Formula  Space group  Case  Functional  Remark  Result  measured
AlB2-type zirconium boride  -  -  SevenNet-0 (machine-learned potential)  -  average volume per atom 10 A^3/atom  volume 10.18 Å³/atom (diffraction)
Cs<sub>5</sub>AuAs<sub>2</sub>  R-3m, no. 166  -  DFT-HSE06  -  calculated largest energy gap near the Fermi level 1.292 eV; calculated HOMO-LUMO gap 1.292 eV  -
Ti<sub>2</sub>Fe  I4/mmm, no. 139  -  MACE-MPA-0 (machine-learned potential)  -  average volume per atom 14 A^3/atom  -
YPdAs<sub>2</sub>  P4/nmm, no. 129  (100) surface plane, 12.0 Å thick film  HSE12s  -  DOS within ~0.2 eV of E<sub>F</sub> 0.407 states/eV per atom  -
Ca<sub>2</sub>GaBi<sub>4</sub>  I4/mmm, no. 139  neutral antisite Ca on the Bi sublattice (Ca<sub>Bi</sub>), simulation box of 28 atoms  HISS  -  DOS within ~0.4 eV of E<sub>F</sub> 0.304 states/eV per atom  -
Hf<sub>2</sub>Pt<sub>2</sub>InSb  I-42d, no. 122  (110) surface plane, 8.9 Å thick film  DFT (LDA)  -  workfunction 4.2 eV  -
ZnAs2  P21/c  Tl substituting for Zn (site 2 of 2), 6.25% Tl  DFT-r2SCAN  -  length of lattice vector a 9.306 Å; unit-cell parameter b 7.712 Å; c 8.111 Å; average bond length at the dopant site (4 nearest neighbors) 2.714 Å; change in average atomic volume 1.764 %  -
zinc metasilicate (ZnSiO<sub>3</sub>)  Ibam, no. 72  Mn at the Zn position (Mn<sub>Zn</sub>), substitution level 1/8  DFT-HSE06  -  length of lattice vector a 9.435 Å; unit-cell parameter b 10.91 Å; c 5.481 Å; average bond length at the dopant site (4 nearest neighbors) 2.014 Å; change in average atomic volume 0.674 %  -
Sr<sub>2</sub>TiPd<sub>3</sub>As<sub>4</sub>  P-4m2, no. 115  neutral antisite Sr on the Ti sublattice (Sr<sub>Ti</sub>), supercell size: 40 atoms, reference: pure elements  DFT-HSE06  doubtful: it includes the strain energy of another functional's geometry  defect formation energy 0.2 eV  -
WRu<sub>2</sub>Ga  P4/mmm, no. 123  (110) surface plane, 6.3 Å thick film  DFT-r2SCAN  -  surface energy γ 2.4 J/m^2  -
Ba2SrReO6  C2/m  neutral O interstitial, 30-atom cell  r2SCAN+rVV10  -  DOS within ~0.4 eV of E<sub>F</sub> 0.314 states/eV per atom  -
Fe2CuAl3  P4/mmm  (110) surface, 4.1 Å film  DFT-PBEsol  -  surface energy γ 1.9 J/m^2  -